orthorhombic Ba6Ge5N2 (Pmmn, #59) by r²SCAN => bulk modulus 39 GPa
monoclinic Ti2W3N5 (10-3) (Cm, #8) by r²SCAN => surface energy 2.58 J/m2
orthorhombic Ta2Mo2GaB4 (Immm, #71) by r²SCAN => calculated band gap 0.00 eV
monoclinic KHf7TaC2N8 (Pm, #6), spin-paired calculation by r²SCAN => energy of formation -1.56 eV/atom
beta-NaFeO2-type zinc germanium dinitride by HSE => energy of formation -0.26 eV/atom
trigonal Zr6In4C3H2 (P-3m1, #164) by r²SCAN => density 6.80 g/cm³, energy above competing phases 25 meV/atom, cohesive energy 5.48 eV/atom, states at Fermi level 0.29 per eV per atom
Fe3Si (Pm-3m) by r²SCAN => largest atomic moment 2.65 μB, magnetisation 1.90 T, size of the spin polarisation at Fermi level 5 %, lead of parallel spins over the best other order 131 meV per magnetic atom; vs observed: Fe3Si (Fm-3m): ordered moment 1.2 μB (for Fe), saturation magnetisation 1.24 T
orthorhombic ThHfTa2N6 (211) (Pmc21, #26) by r²SCAN => surface energy 1.61 J/m2
VS2 (I-4m2) by r²SCAN => net moment 0.33 μB/atom
orthorhombic Al2Te2Se (Cmc21, #36) by r2SCAN+rVV10 => energy of formation -0.66 eV/atom
monoclinic Pb3NdAlTi3O12 (Cm, #8) by r²SCAN => density 7.31 g/cm³
LiMgInTeO6 (R3) by r²SCAN => volume 10.9 Å³/atom
hexagonal Ag5Al (P-62m, #189), slab: large by r²SCAN => adsorption energy of H by r2SCAN 0.02 eV
rhombohedral iron diboride (FeB2) (R-3m, #166) by r²SCAN => energy of formation -0.10 eV/atom
triclinic Ca3TaF11 (P-1, #2) by r2SCAN+rVV10 => net moment 0.00 μB/atom
trigonal zinc(II) iodide (ZnI2) (P-3m1, #164) by r2SCAN+rVV10 => density 5.55 g/cm³, energy above competing phases 98 meV/atom, cohesive energy 2.10 eV/atom; vs observed: density 4.7 g/cm³ (CdI2 type), cohesive energy 132 kcal/mol (CdI2 type)
La17ScZn17GeSi18 (Pm) by r²SCAN => energy of formation -0.71 eV/atom
orthorhombic Cs6TaO4 (131) (C2221, #20) by r2SCAN+rVV10 (remark: perhaps lowered by a distortion) => surface energy 0.11 J/m2
tetragonal Cs2K2Mg3F10 (I4/mmm, #139) by r2SCAN+rVV10 => shear modulus 34 GPa, Young's modulus 86 GPa
monoclinic Sb2OSe2 (C2/m, #12) by r²SCAN => electronic permittivity by r2SCAN 9.81
Sr2YCu3O7 (Pmmm) by r²SCAN => bulk modulus 140 GPa
monoclinic Ba5Ta4O15 (C2/m, #12) by HSE => calculated band gap 4.66 eV; vs observed: Ba5Ta4O15 (hexagonal layered perovskite, P-3m1): optical gap 3.97 eV (powder, 298 K, UV-vis diffuse reflectance)
orthorhombic Cu2SiTe2Se (110) (Cmc21, #36) by r2SCAN+rVV10 => surface energy 0.43 J/m2
K2TiO3 (Cmcm) by r2SCAN+rVV10 => density 3.09 g/cm³, energy above competing phases -61 meV/atom, cohesive energy 5.25 eV/atom; vs observed: density 3.1 g/cm³ (orthorhombic, 298 K)
La2PtN2 (I4/mmm) by r2SCAN+rVV10 => net moment 0.00 μB/atom
CaNiAl2 (Cmcm) by r²SCAN => bulk modulus 64 GPa
monoclinic BiMg16Zr7O32 (P2/m, #10) by r²SCAN => calculated band gap 0.72 eV
Ta4Ru3Pd2 (I4/mmm) by r²SCAN => energy of formation -0.33 eV/atom
tetragonal LiPN2 (I-42d, #122) by r²SCAN => energy of formation -0.96 eV/atom
In11Ga12Ge2P23 (P3m1) by HSE => net moment 0.00 μB/atom
TiPt5Si (P4/mmm), neutral Pt vacancy by GGA-PBEsol => change of the net moment by a vacancy 0.00 μB
orthorhombic Cr2CoB2 (111) (Cmmm, #65) by RPBE => adsorption energy of H by RPBE -0.68 eV, adsorption energy of N by RPBE -1.08 eV, adsorption energy of H less that of N by RPBE 0.40 eV